Computed values

Formula  Space group  Method  Result  experiment
BaSrPdAu  Amm2  r2SCAN  electrons per atom (filled shells, Ba 5p) 6.0; band centre from the Fermi level (filled shells, Ba 5p) -14.06 eV; electrons per atom (filled shells, Pd 4d) 9.7; band centre from the Fermi level (filled shells, Pd 4d) -2.51 eV; electrons per atom (filled shells, Au 5d) 9.8; band centre from the Fermi level (filled shells, Au 5d) -4.79 eV  -
ScCr(BO3)2  R-3  r²SCAN+U  site moments (Cr) 2.48 μB  -
GaOsO4  I41md  r2SCAN  field gradient Vzz (Ga) 3.05 ×10²¹ V/m²; field gradient's asymmetry (Ga) 0.83; quadrupole coupling size (Ga) 12.6 MHz; highest NQR line (Ga) 7.00 MHz  -
YAsS4  P-1  r²SCAN+rVV10  elastic constant (C45) 0.6 GPa; elastic constant (C46) -2.7 GPa; elastic constant (C56) 2.5 GPa  -
BaAu2Al3  Cmcm  r2SCAN  unscreened plasma energy of free electrons 3.03 eV; least unscreened plasma energy over polarisations 2.26 eV; lowest plasmon 11.65 eV; plasmonic quality −ε1/ε2 at 633 nm 0.06; sunlight absorbed by an opaque piece 41 %; daylight through a 10 nm film 17 %  -
Pa4NpO10  R-3m  r2SCAN  plasma frequency 1.04 eV; rms Fermi velocity 1.32 ×10⁵ m/s; resistivity times mean free path 66.0 ×10⁻¹⁶ Ω m²; lowest plasma frequency 0.28 eV; highest plasma frequency 1.26 eV; resistivity times mean free path along best axis 45.7 ×10⁻¹⁶ Ω m²  -
Ca3Ag5F12  P-62m  r2SCAN  density 5.13 g/cm³  -
Ag3Mg2SbO6  P3112  r2SCAN  mean Bader basin volume (Ag) 19.0 Å³; mean Bader basin volume (Mg) 4.6 Å³; mean Bader basin volume (Sb) 9.0 Å³; mean Bader basin volume (O) 13.3 Å³  -
La2Pd5Ge2  P4/mmm  r2SCAN  absorption of a small sphere in water (400 to 700 nm) 19 μm²/μm³; absorption of a small sphere in water (700 to 1350 nm) 5.3 μm²/μm³  -
lanthanum oxide bromide  P4/nmm  HSE06  calculated band gap 5.3 eV  band gap = 5.35 eV (powder, diffuse reflectance)
CdGa2TeSe3  P1  r²SCAN+rVV10  distance to the next valence band 0.09 eV  -
LiLaGe  P-62m  r2SCAN  states at the Fermi level 0.017 per eV per atom  -
Dy3InS6  Pnnm  r2SCAN  electrons per atom (filled shells, Dy 5d) 1.8; electrons per atom (filled shells, In 5s) 0.9; band centre from the valence band top (filled shells, In 5s) -6.29 eV; electrons per atom (filled shells, In 5p) 1.6; electrons per atom (filled shells, S 3p) 4.7; band centre from the valence band top (filled shells, S 3p) -2.33 eV  -
Hf4GaSnC2  P-6m2  r2SCAN  plasma frequency 4.28 eV; rms Fermi velocity 6.96 ×10⁵ m/s; resistivity times mean free path 18.9 ×10⁻¹⁶ Ω m²; lowest plasma frequency 3.24 eV; highest plasma frequency 4.71 eV; resistivity times mean free path along best axis 16.2 ×10⁻¹⁶ Ω m²  -
La4SnAs2  I-42d  r²SCAN+rVV10  site moments (La) 0.05 μB  -
Y2RuPtC  P4/mmm  r2SCAN  nearest neighbours (Ru–C) 1.91 Å; nearest neighbours (Y–C) 2.46 Å; nearest neighbours (Y–Pt) 3.12 Å  -